First-principles data

SrCa3N2F2 (space group P-4m2) by HSE => calculated minimum direct band gap 2.07 eV, calculated band gap including spin-orbit coupling 2.07 eV, ρ_calc 3.42 g/cm3, energy relative to the most stable decomposition products 31 meV atom⁻¹
TeO3 (space group P63/mmc, hexagonal) by HSE => calculated minimum direct band gap 2.45 eV, calculated band gap including spin-orbit coupling 2.28 eV; vs experiment: TeO3 (VF3-type rhombohedral (phase I, beta-TeO3), R-3c): band gap 3.25 eV (powder)